First-principles data

In<sub>2</sub>Ga<sub>3</sub>PAs<sub>4</sub> (I-4m2), (100) surface plane, film 4.1 angstroms in thickness
functional: TPSS
electron affinity (EA): 3.74 eV

VF<sub>4</sub> (vanadium fluoride), Sb<sub>V</sub> in a sheet, 1 out of 4
functional: DFT-LDA
remark: doubtful: the moment doesn't fit the electron count, so bands are partly filled on this k-mesh
total spin magnetic moment of the cell: 3.778 μB
highest spin magnetic moment among all atomic sites: 1.124 μB

Sr2ZrTiO6 (I4/m), N substituting for O (6-fold site), 4.17% N
functional: GGA-PBEsol
total spin magnetic moment of the cell: 1 μB
highest spin magnetic moment among all atomic sites: 0.450 μB

SnSi<sub>2</sub>O<sub>6</sub> (C2)
functional: r²SCAN
enthalpy of formation: -2.49 eV/atom

CoZn intermetallic (P6<sub>3</sub>/mmc)
functional: PET-OMat-S (machine-learned potential)
G<sub>Hill</sub>: 48.41 GPa
modulus of elasticity (Hill average): 130.0 GPa
elastic modulus C<sub>11</sub>: 204.6 GPa
elastic modulus C<sub>12</sub>: 128.1 GPa
elastic modulus C<sub>13</sub>: 86.53 GPa
elastic modulus C<sub>33</sub>: 232.1 GPa

YF3 (Pm-3m), Mn substituting for Y, 1 in 8
functional: GGA-PBE
substitution energy: 7.39 eV

1T-PtSe<sub>2</sub>, 2D sheet, 4L
functional: rev-vdW-DF2
computed band gap: 0.00 eV
measured: PtSe2 (layered 1T, P-3m1): band gap 0.6 eV (few layers, 2 layers, scanning tunneling spectroscopy)

rhombohedral Sb2SSeTe (R3m), two-dimensional structure, 3 layers
functional: HSE06@PBE
remark: doubtful
valence band maximum below the vacuum level: 4.91 eV

ThReB4 (Cmmm)
functional: r²SCAN
N(E) within ~0.4 eV of E<sub>F</sub>: 0.228 states/eV per atom

La3Y (P63/mmc)
functional: revTPSS
N(E) within ~0.4 eV of E<sub>F</sub>: 1.723 states/eV per atom

HfTiN (Pmn21)
functional: PET-OMat-S (machine-learned potential)
cell volume per atom: 14.0 Å^3/atom

rutile-type RhO<sub>2</sub>, (100) surface plane, film 6.7 angstroms in thickness
functional: DFT-LDA
computed band gap: 0.00 eV